| Formula | Symmetry | Functional | Remark | Atomic volume [Å³/atom] | experiment |
|---|---|---|---|---|---|
| Er2CdS4 | Fd-3m | vdW-DF3-opt2 | - | 24.5 | volume = 24.42 Å³/atom (diffraction) |
| Sc5Sn3 | P63/mcm, hexagonal | r²SCAN | - | 23.4 | volume = 22.85 Å³/atom (diffraction) |
| monoclinic silver orthovanadate | - | GGA-PBEsol | - | 14.0 | volume = 14.55 Å³/atom (153 K, diffraction) |
| green phase BaHo2CuO5 | - | revPBE+D3 | - | 13.5 | volume = 13.67 Å³/atom (diffraction) |
| hexagonal Laves phase LaOs2 | - | optB86b-vdW | - | 19.0 | LaOs2 (Fd-3m): volume = 19.29 Å³/atom (diffraction) |
| EuPO4 | P21/c | LAK | - | 12.1 | volume = 11.57 Å³/atom (diffraction) |
| ZrIr | Pm-3m | MS2 | - | 17.6 | volume = 18.26 Å³/atom (diffraction) |
| β-UO3 | P21 | B3LYP | - | 16.1 | UO3 (Pm-3m): volume = 18.06 Å³/atom (diffraction) |
| LuCd4O(BO3)3 | Cm | BEEF-vdW | - | 12.3 | volume = 11.77 Å³/atom (293 K, diffraction) |
| monazite cerous phosphate | - | rev-vdW-DF2 | - | 12.6 | volume = 12.50 Å³/atom (diffraction) |
| disodium metasilicate | Cmc21, orthorhombic | vdW-DF-cx | - | 13.1 | volume = 12.58 Å³/atom (diffraction) |
| rock-salt indium(II) telluride | - | r²SCANh | - | 30.1 | volume = 29.22 Å³/atom (diffraction) |
| osmium digermanide | C2/m, monoclinic | MS2 | - | 15.3 | - |
| half-Heusler MnIrSn | - | vdW-DF2 | - | 21.2 | volume = 19.69 Å³/atom (diffraction) |
| α-calcium difluoride | - | HSE | - | 13.6 | volume = 13.50 Å³/atom (100 K, diffraction) |
| romarchite (tin(II) oxide) | - | vdW-DF-cx | - | 17.2 | volume = 17.46 Å³/atom (diffraction) |
| calcium gadolinium oxoborate | Cm, monoclinic | r²SCAN+D4 | - | 12.4 | volume = 12.49 Å³/atom (diffraction) |
| strontium gallate | P21/c, monoclinic | B3LYP | - | 14.9 | volume = 14.42 Å³/atom (diffraction) |
| AgPd(IO3)3 | P-1 | SCAN | - | 15.5 | volume = 15.61 Å³/atom (173 K, diffraction) |
| columbite nickel(II) niobate | - | vdW-DF-cx | - | 11.0 | volume = 11.09 Å³/atom (diffraction) |
| inverse spinel magnesium ferrite | Imma, orthorhombic | r²SCANh | - | 10.3 | MgFe2O4 (P4122): volume = 9.98 Å³/atom (diffraction) |
| AlB2-type vanadium diboride | P6/mmm, hexagonal | GGA-PBE | - | 7.8 | volume = 7.93 Å³/atom (295 K, diffraction) |
| C15 YFe2 | Fd-3m | r²SCAN | - | 16.6 | - |
| 3R-zirconium(II) chloride | R3m, rhombohedral | r²SCAN+D4 | - | 21.9 | volume = 21.33 Å³/atom (diffraction) |
| skutterudite rhodium triantimonide | - | r²SCAN, at 300 K with vibrations | - | 25.4 | volume = 24.59 Å³/atom (diffraction) |
| GdPd3 | Pm-3m, cubic | RPBE | - | 18.4 | volume = 16.98 Å³/atom (diffraction) |
| dinickel silicide | Pnma, orthorhombic | vdW-DF2 | it relaxed far from the starting structure | 12.3 | volume = 10.92 Å³/atom (diffraction) |
| tetraindium triselenide | Pnnm, orthorhombic | r²SCAN0 | - | 28.6 | - |
| rock-salt sodium fluoride | Fm-3m, cubic | r²SCAN-L | - | 12.1 | volume = 12.44 Å³/atom (303 K, diffraction) |
| β-Na2S2 | P63/mmc | PBE+D3 | - | 21.1 | Na2S2 (R-3m): volume = 26.23 Å³/atom (diffraction) |
| B4C | Cm | MS2 | - | 7.2 | - |
| orthorhombic PdSe2 | Pbca | revPBE | it relaxed far from the starting structure | 40.2 | volume = 21.20 Å³/atom (diffraction) |